Simulation summary

At the PET-OMat-S+D3(BJ) (machine-learned potential) level, the (110) surface of stishovite (SiO2) (P42/mnm) (14.8 Å film) shows a surface energy σ of 1.59 J/m². Experiment gives SiO2 (amorphous) a mean surface energy of 0.259 J/m² (296 K, surface in air, HF solution calorimetry).
At the rev-vdW-DF2 level, a (010)-oriented GeSi2N4 surface (P21/m, no. 11) (4.4 Å slab) shows an E_vac − E_CBM of 5.43 eV.
According to optB88-vdW, P substituting for Te in Mo2S2SeTe (P3m1) (1 in 4) has a computed HOMO-LUMO gap of 0.000 eV.
At the GGA-PBE level, a neutral Zr vacancy in ZrTiN2 (P4/mmm) (32-atom cell) shows a DOS within ~0.4 eV of EF of 0.404 states/eV per atom.
According to LAK, a (100)-oriented SnPbSeTe surface (P4/nmm, no. 129) (4.4 Å slab) has an ionization potential of 4.66 eV.
According to GGA-PBE, YNi2Si2 (I4/mmm, no. 139) has a cell parameter a of 3.970 angstrom and a length of lattice vector c of 9.552 angstrom. In experiments on YNi2Si2 (I4/mmm), a = 3.955, c = 9.568 Å (powder, X-ray diffraction).
According to PET-OMAD-S+D3(BJ) (machine-learned potential), an isolated sheet of PtS2 (P-3m1, no. 164) (5 monolayers) has a cleaving energy of 1.00 J/m².
At the rev-vdW-DF2 level, a (001)-oriented FeB-type TiSi surface (Pnma, no. 62) (5.0 Å slab) (remark: doubtful: it includes the strain energy of another functional's geometry) shows a surface energy σ of 2.62 J/m².
According to RPBE, a (0001)-oriented corundum-type In2O3 surface (R-3c, no. 167) (12.3 Å slab) has an ionization potential of 6.22 eV. Measurements on In2O3 (Ia-3) find an ionisation energy of 8.15 eV.
According to PET-OMAD-S (machine-learned potential), ordered In0.125Ga0.125Al0.75As (Imm2, no. 44) has a V/N of 23.5 Å^3/atom.
At the rev-vdW-DF2 level, a neutral Te antisite on the W site (next to 6 Te) in ordered W0.5Mo0.5S0.75Te1.25 (Pm, no. 6) (24 atoms per supercell) shows a mean outward displacement of first-shell atoms from the defect site of 0.274 angstrom and a maximum change in position of a host atom of 0.631 angstrom.
According to GGA-PBEsol, the (001) surface of C54 TiSi2 (Fddd) (4.3 Å film) has a DOS within ~0.2 eV of EF of 0.774 states/eV per atom.
At the WC level, an isolated sheet of MnPS3 (remark: not the ground state) shows a net magnetization of 0.92 μB per atom.
According to GGA-PBE, a (001)-oriented bcc Fe surface (7.1 Å slab) has a mean nearest-neighbour (NN) spacing of 2.444 angstrom, a film thickness t from the outermost nuclear positions of 5.693 angstrom and a minimum distance between any two atoms of 2.435 angstrom.
At the GGA-PBEsol level, PtPdNi2Si4 (Pm) shows a DOS within ~0.4 eV of EF of 0.256 states/eV per atom.
According to MS2, Sn3PbSe2Te2 (I4/mmm, no. 139) (remark: doubtful: it includes the strain energy of another functional's geometry) has a ΔHf of -0.33 eV atom⁻¹.